[DFT-PBEsol] Ga₂RhRu (Fm-3m), point defect V_Ru×, pure-element reservoirs, 32-atom supercell (remark: doubtful): formation energy E_f = 0.64 eV
[PET-OMat-S (machine-learned potential)] ZrB₂ (Cmmm): average volume per atom = 10.3 Å³ per atom [observed: ZrB2 (P6/mmm): volume 10.18 Å³/atom (diffraction)]
[DFT (LDA)] AlInNSb (R3m), point defect Fᵢ×, supercell of 28 atoms: largest atomic shift in the host crystal = 0.254 Å
[DFT (LDA)] SiGe3O8 (P3m1): average volume per atom = 19.4 Å³ per atom
[DFT-PBEsol] ferruccite (NaBF4) (Cmcm), (001) surface, 13.8 Å film (remark: doubtful: it includes the strain energy of another functional's geometry): surface energy = 0.12 J/m2
[DFT (LDA)] YCl, point defect S_Cl in a sheet, x_S = 5.56% (remark: doubtful): work function φ = 4.76 eV
[PW91] AlGa₂NP₂ (100) (Imm2), t_film = 3.6 Å: E_vac − E_CBM = 3.97 eV
[r2SCAN+rVV10] Mg2Zn5O7 (R3m), Y substituting for Mg (site 2 of 2), 1 in 6: substitution energy E_sub = -0.19 eV
[DFT-PBE] ordered Ta₀.₅Nb₀.₅W₆ (Cmmm): electronic density of states near the Fermi level (within about 0.4 eV) = 0.420 states/eV per atom, mixing energy relative to TaW₆ and NbW₆ in the I4/mmm structure = 0.095 meV atom⁻¹
[DFT-PBEsol] TaSi₂ (001) (Fddd), t_film = 13.0 Å (remark: doubtful: it includes the strain energy of another functional's geometry): surface energy = 2.51 J/m2
[DFT-r2SCAN] Pt₃Pa (0001) (P6₃/mmc), t_film = 5.0 Å: mean NN distance = 2.843 Å, vertical distance between the film's topmost and bottommost nuclei = 2.623 Å, minimum atomic pair distance r_min = 2.840 Å
[PBE+rVV10L] LaScTaNbO8 (C2) (remark: doubtful: it includes the strain energy of another functional's geometry): mixing energy relative to LaScNb₂O₈ and LaScTa₂O₈ in the C2 structure = -0.132 meV atom⁻¹